First-principles data

Fe2AlB2 in Cmmm was studied in PBE, where its spin polarisation in the vicinity of the Fermi level equals -3.52 % and its maximum local spin moment equals 1.357 μB. When it is measured, the ordered moment is 1.19 μB (powder, for Fe, 2 K, saturation magnetization per Fe atom). the (010) monoclinic yttrium hafnate surface in C2/m (4.7 Å film) was studied in PBEsol, where its average nearest-neighbor distance equals 1.995 Å, its z_max − z_min of the slab's atomic positions equals 3.289 Å and its minimum nearest-neighbour distance equals 1.928 Å. Within PBEsol, the (010) orthorhombic ordered W0.5Mo0.5 surface in Cmmm (8.9 Å film) is found to have a DOS within ~0.2 eV of EF of 0.797 states/eV per atom. Within PBEsol, the (11-20) rhombohedral ordered Sn0.5Ge0.5 surface in R-3m (8.6 Å film, hydrogen-capped) is found to have an electron affinity of 3.99 eV. Within PET-OMat-S (machine-learned potential), Si substituting for In (next to 3 As and 1 P) in CuPt-ordered In2PAs in R3m (1 in 14) is found to have a substitution energy E_sub of 0.40 eV. Within LDA, the (100) orthorhombic ordered Zr0.5Ti0.5Si surface in Pmn21 (7.4 Å film) is found to have a DOS within ~0.2 eV of EF of 0.630 states/eV per atom. A sheet of monoclinic WTaS2Se2 in Cm (2 layers) was studied in r2SCAN, where its calculated energy band gap equals 0.00 eV. The (11-20) surface of HfTiC2 in R-3m (6.3 Å film) was studied in LDA, where its surface energy γ equals 3.89 J/m2. Within PBEsol, In2AlGaO6 in R3 is found to have a cell volume per atom of 10.9 Å³/atom. Within PBE, Ga at the Sc position in orthorhombic InZnScO4 in Imma (1 in 4) is found to have a substitution energy E_sub of 4.17 eV. Within LDA, Ti at the vanadium position in rock-salt vanadium carbide (1 in 16) (remark: doubtful: it includes the strain energy of another functional's geometry) is found to have a substitution energy E_sub of -0.80 eV. Within PBE, Al at the Si position in rhombohedral ordered MgGe0.5Si0.5O3 in R3 (1 in 4) is found to have a cell spin magnetic moment of 0.997 μB and a maximum local spin moment of 0.060 μB. The (11-20) surface of CaAgGaSb2 in P3m1 (9.1 Å film) was studied in PBEsol (remark: doubtful: the gap is so narrow that the bands may be crossed or inverted), where its calculated Eg^dir equals 0.111 eV. A sheet of tetragonal Fe2PCl in P4mm (1 layer) was studied in rev-vdW-DF2, where its cleaving energy equals 0.44 J/m2. Within LDA+U, the (100) tetragonal ordered Hf0.5Ti0.5O2 surface in I-4m2 (3.9 Å film) is found to have an electron affinity of 3.48 eV. Se at the Te position in 1T-chromium ditelluride (1 in 18) was studied in LDA (remark: doubtful: it includes the strain energy of another functional's geometry), where its substitution energy E_sub equals -0.46 eV. Within LDA, a neutral B monovacancy in orthorhombic boron phosphide in Imm2 (under -1.2% of biaxial strain in the (110) plane, 32-atom cell, P-rich) (remark: doubtful: it includes the strain energy of another functional's geometry) is found to have a formation energy of 3.11 eV. monoclinic TiVZrHfO8 in Pm was studied in PBE, where its net magnetic moment μ equals 0.08 Bohr magnetons per atom. Se at the N position (next to 3 Si) in rhombohedral ordered Ge1.5Si1.5N4 in R3 (1 in 16) was studied in PBE (remark: doubtful: it includes the strain energy of another functional's geometry), where its substitution energy E_sub equals 4.05 eV. the (11-20) trigonal AlGa2P2As surface in P3m1 (3.9 Å film) was studied in r2SCAN, where its ionization potential equals 5.87 eV. Within PBE, the (11-20) delafossite CoPdO2 surface (8.4 Å film) is found to have a DOS within ~0.2 eV of EF of 0.459 states/eV per atom. Be2Li in Fd-3m was studied in PBE+D4, where its DOS within ~0.4 eV of EF equals 0.247 states/eV per atom. Within PBEsol, a neutral In monovacancy in tetragonal InKTe2 in I4/mcm (32-atom cell, from the pure elements) is found to have a formation energy of 3.45 eV. Within PBEsol, the (0001) hexagonal ordered Si0.5Sn0.5 surface in P-6m2 (7.0 Å film, hydrogen-capped) (remark: doubtful: it includes the strain energy of another functional's geometry) is found to have a surface energy referenced to the bulk and molecular H2 of 0.398 J/m2.